First-principles data

As measured, MgTe2O5 (Pbcn) has a static permittivity of 10.5 (ceramic, at 5.3 GHz). HSE06 predicts that MgTe₂O₅ in No. 60 has an ε_s of 14.

Measurements on Ge (Fd-3m) find a static permittivity of 16 (n-type). HSEsol gives Ge an ε_s of 15.

Experiment gives KZnF3 (Pm-3m) a static permittivity of 8.85. HSE06+D3 predicts that cubic KZnF₃ has an ε_s of 9.

Measurements on SrO (Fm-3m) find a static permittivity of 13.3 (273 K, at 2 MHz). r2SCAN predicts that rock-salt SrO in Fm-3m has an ε_s of 17.

As measured, CdCr2Se4 (Fd-3m) has a static permittivity of 10.28 (spinel, 300 K). HSE06+D3 gives spinel CdCr₂Se₄ in No. 227 (remark: D3 may have made this false) an ε_s of 11.

In the lab, SrGa2S4 (Fddd) shows a static permittivity of 14 (orthorhombic). PBE gives SrGa₂S₄ in No. 70 an ε_s of 10.

In the lab, SrF2 (Fm-3m) shows a static permittivity of 6.5 (fluorite, 298 K). PBEsol gives cubic SrF2 in Fm-3m an ε_s of 7.

As measured, CuB2O4 (I-42d) has a static permittivity of 5.3 (tetragonal, ceramic, 293 K, terahertz time domain spectroscopy). B3LYP predicts that CuB₂O₄ in No. 122 has an ε_s of 6.

As measured, TbMnO3 (Pnma) has a static permittivity of 19.85 (single crystal, along c, 5 K, infrared reflectivity). BLYP gives TbMnO3 in Pnma an ε_s of 24.

In experiments on CeO2 (Fm-3m), the static permittivity is 23 (microwave dielectric resonator). LDA predicts that ceria (CeO₂) in No. 225 has an ε_s of 27.

r2SCAN+U+rVV10, with HSE06's ε∞ predicts that CdCl2-type NiCl₂ in No. 166 has an ε_s of 5.

In experiments on Y2SiO5 (C2/c), the static permittivity is 10.21 (monoclinic, single crystal, along b, 6 K, multi-mode whispering gallery microwave resonator). revPBE gives X2-Y₂SiO₅ in No. 15 an ε_s of 13.

Experiment gives CuSbS2 (Pnma) a static permittivity of 100 (295 K, at 10 GHz, along chain axis). PBE+D3 gives chalcostibite CuSbS2 in Pnma an ε_s of 29.

When GdScO3 (Pnma) is measured, the static permittivity is 23.8 (capacitance at room temperature). BLYP predicts that GdScO₃ in No. 62 has an ε_s of 34.

When BaF2 (Fm-3m) is measured, the static permittivity is 7.34. revPBE+D3 predicts that cubic BaF₂ in No. 225 has an ε_s of 9.

As measured, MnMoO4 (C2/m) has a static permittivity of 9.32 (polycrystal, 97% dense, microwave dielectric measurement). PBE+U gives wolframite-type MnMoO₄ an ε_s of 19.

Experimentally, HgIn2Te4 (I-42m) has a static permittivity of 11.06 (defect stannite, single crystal, in the basal plane, 300 K, infrared reflectivity). PBEsol predicts that HgIn₂Te₄ in No. 121 has an ε_s of 17.

In experiments on ZnSiP2 (I-42d), the static permittivity is 11.52 (average over crystal directions). PBE+D3 predicts that chalcopyrite ZnSiP2 in I-42d has an ε_s of 12.

In experiments on Bi2Mo2O9 (P21/c), the static permittivity is 38 (ceramic, at microwave frequency). LDA gives β-Bi₂Mo₂O₉ an ε_s of 26.

In the lab, Mg2Si (Fm-3m) shows a static permittivity of 18.8. PBEsol predicts that antifluorite Mg₂Si has an ε_s of 23.

In the lab, NiI2 (R-3m) shows a static permittivity of 8 (in the basal plane, infrared reflectivity). r2SCAN+D4, with HSE06's ε∞ predicts that CdCl2-type NiI2 in R-3m has an ε_s of 7.

Experimentally, CuBr (F-43m) has a static permittivity of 8 (zincblende, at 3 MHz). PBE predicts that gamma-CuBr has an ε_s of 10.

As measured, Ba(Co0.5W0.5)O3 (alloy, Fm-3m) has a static permittivity of 19 (ceramic, at microwave frequency). PBE+U gives Ba2CoWO6 in Fm-3m an ε_s of 28.

Experimentally, Ba(N3)2 (P21/m) has a static permittivity of 7.7. B3LYP predicts that Ba(N₃)₂ in No. 11 has an ε_s of 8.